Computed values

crystal & space group & case & method & remark & result & measured \\
\hline
Mg-Sc-Pd compound MgScPd6 & P4/mmm & V_Mg^×, 32-atom supercell, elemental reference states & HSE06 & doubtful: it includes the strain energy of another functional's geometry & formation energy 3.49 eV & - \\
Cd3ZnS3Se & Pmm2 & - & PET-OMAD-S (machine-learned potential) & - & volume per atom 24.0 Å³/atom & - \\
TaTe4 & P4/mcc & V substituting for Ta, 1 in 8 & r2SCAN+D3(BJ) & doubtful: the moment doesn't fit the electron count, so bands are partly filled on this k-mesh & calculated HOMO-LUMO gap 0.000 eV & - \\
Ag-Cu compound Ag7Cu3 & R-3m & - & r²SCAN & - & near-Fermi-level density of states (DOS, window half-width ≈ 0.4 eV) 0.274 states/eV per atom & - \\
ZnSe (zinc selenide) & P42/mnm & - & vdW-DF-cx & - & volume per atom 24.6 Å³/atom & ZnSe (F-43m): volume 22.76 Å³/atom (diffraction) \\
Ti8AgAuGa6 & I4/mmm & - & LDA & - & near-Fermi-level density of states (DOS, window half-width ≈ 0.4 eV) 0.844 states/eV per atom & - \\
Nb-Au compound NbAu2 & I4/mmm & (001) slab, 18.1 Å slab & rVV10+SOC & - & calculated VBM–CBM gap 0.00 eV & - \\
Ca-La-Y-Ru compound CaLaY2Ru & P4/mmm & Ca_La^×, 30-site supercell & r²SCAN & - & mean outward displacement of first-shell atoms from the defect site 0.262 Å; largest host-atom relaxation distance 0.262 Å & - \\
Zr4N5 (zirconium nitride) & I4/m & (100) slab, 3.6 Å slab & HSE06 & - & near-Fermi-level density of states (DOS, window half-width ≈ 0.2 eV) 0.111 states/eV per atom & - \\
Y-Ru-Ga compound YRuGa & P-6m2 & Y_Ga^×, 36-site supercell & r²SCAN & - & mean outward displacement of first-shell atoms from the defect site 0.066 Å; largest host-atom relaxation distance 0.235 Å & - \\
L21 TiRu2Si & - & (110) slab, 10.5 Å slab & PBEsol & - & surface formation energy 2.77 J/m2 & - \\
BaSr8As6 (barium strontium arsenide) & R-3 & As_i^×, 30-site supercell & PBEsol & - & largest host-atom relaxation distance 0.299 Å & - \\
MnTiVSe4 (manganese titanium vanadium selenide) & P1 & Ru_Ti, 1 out of 4 & PET-OMat-S (machine-learned potential) & - & ΔE_sub 2.32 eV & - \\
Ruddlesden-Popper Ba2ZrO4 & I4/mmm & C substituting for O (next to 2 Zr), 1 in 20 & vdW-DF-cx & - & cell spin magnetic moment 2 μB & - \\
Pt-Pd-Au compound PtPd6Au2 & C2/m & - & SCAN+rVV10 & - & calculated VBM–CBM gap 0.00 eV & - \\
MgCdHg3S5 (magnesium cadmium mercury sulfide) & R3m & - & PBEsol & - & G_H 16.42 GPa; VRH Young's modulus 45.13 GPa; C11 88.84 GPa; C12 49.69 GPa; C13 42.49 GPa & - \\
HgZn5S3Te3 & P3m1 & Te_i^×, 36-atom supercell, elemental reference states & vdW-DF-cx & doubtful: it includes the strain energy of another functional's geometry & formation energy 1.63 eV & - \\
Cs2Au2SnS4 (cesium gold tin sulfide) & C2/c & - & HSEsol & - & calculated largest energy gap near the Fermi level 3.103 eV; calculated HOMO-LUMO gap 3.103 eV & - \\
PtSnMoS6 & P312 & sheet, 1 layer & HSE06 & - & calculated VBM–CBM gap 0.67 eV & - \\
In5AlP2As4 & P3m1 & - & MACE-MPA-0 (machine-learned potential) & - & B_0 60 GPa & - \\
NpPd2Si2 & I4/mmm & (100) surface, 6.0 Å film & r²SCAN & not the ground state & total magnetic moment per atom 0.84 μB per atom & - \\
TlSe-type InGaTe2 & I4/mcm & Mn_In, 1 out of 8 & r²SCAN & - & lattice parameter a 8.477 Å; unit-cell edge length c 6.766 Å; volumetric strain based on volume per atom -1.849 % & - \\
Rh2Au3Zn4 & P-3m1 & (0001) surface, 8.2 Å film & r²SCAN & - & surface formation energy 1.14 J/m2 & - \\
US2Cl2 & R-3m & - & HSE06+D3(BJ) & - & orientationally averaged effective hole mass (harmonic average) 1.540 m0 & - \\
YRhAl4Ge2 (yttrium rhodium aluminum germanide) & R-3m & Rh_Ge^×, 32-site supercell & r2SCAN+SOC & - & near-Fermi-level density of states (DOS, window half-width ≈ 0.4 eV) 0.293 states/eV per atom & - \\
rhombohedral BaBiO3 & R-3 & Ge substituting for Bi (site 2 of 2), 1 in 6 & HSE06 & doubtful: it includes the strain energy of another functional's geometry & ΔE_sub -1.36 eV & - \\
ZrGe & Cmcm & (010) surface, 5.0 Å film & HSE06 & - & near-Fermi-level density of states (DOS, window half-width ≈ 0.2 eV) 0.371 states/eV per atom & - \\
Cs2K2HgSb2 (cesium potassium mercury antimonide) & R-3m & Ag_Hg, 1 out of 4 & r²SCAN & - & lattice parameter a 6.143 Å; unit-cell edge length c 32.19 Å; doped-site bond distance d_avg, averaged over the 2 nearest neighbours 2.628 Å; volumetric strain based on volume per atom -0.837 % & - \\
Mg-Y-Cu compound Mg3YCu8 & Cm & Ni_Cu (site 1 of 4), 1 out of 24 & HSE06 & doubtful: it includes the strain energy of another functional's geometry & ΔE_sub -0.16 eV & - \\
Mg2SnZnO4 & Pmm2 & Au substituting for Zn, 1 in 4 & rVV10 & doubtful & cell spin magnetic moment 0.234 μB; largest local spin magnetic moment μ_spin 0.033 μB & - \\
Ni-Ag-Cu-Al compound Ni2AgCuAl6 & P3m1 & (11-20) slab, 8.2 Å slab & vdW-DF-cx & - & work function φ 4.67 eV & - \\
InAlS3 (indium aluminum sulfide) & C2/m & - & r2SCAN+D3(BJ) & - & volume per atom 23.1 Å³/atom & - \\